Simulation summary

| Crystal | Symmetry | experimental value | Theory | Remark | Volume [Å³/atom] |
|---|---|---|---|---|---|
| Ti5In4Al | P4/mmm | - | r2SCAN | - | 18.3 |
| La3In2 | Immm | - | r2SCAN | - | 32.2 |
| AuPd2Pt | R-3m | - | PET-OMAD-S (machine-learned potential) | - | 15.2 |
| InAu2Er | Fm-3m | volume = 20.21 Å³/atom (diffraction) | SevenNet-0 (machine-learned potential) | - | 21.2 |
| PbBiLaSnO6 | R3 | - | PBEsol | - | 15.6 |
| Ga2Te4S | C2/m | - | r²SCAN+D3(BJ) | - | 29.7 |
| AuCu5Pt4Ba2 | Cmmm | - | PET-OMAD-S (machine-learned potential) | - | 17.9 |
| InTi3Mg2 | Amm2 | - | r2SCAN | - | 19.2 |
| Al9AgCu2Ti3 | R3 | - | EAM (force field) | - | 18.2 |
| Pt4ZnCd2Al | Fmm2 | - | HSE06 | - | 15.7 |
| Al2B2N3As | Cm | - | r2SCAN | - | 12.4 |
| Ca2O2Cl3 | C2/m | - | MACE-MPA-0 (machine-learned potential) | doubtful: it relaxed to a cell whose proportions differ from the given one's by over 8% | 22.5 |
| Sn3Pd2Sr3 | C2/m | - | PET-MAD-S 1.6 (machine-learned potential) | - | 28.2 |
| AgSrSbSe3 | P2_1/m | - | MS1 | - | 27.0 |
| ScPt2Zn | P4/mmm | - | PET-OMAD-S (machine-learned potential) | - | 15.6 |
| BiZrHf | I4mm | - | PBEsol | - | 22.5 |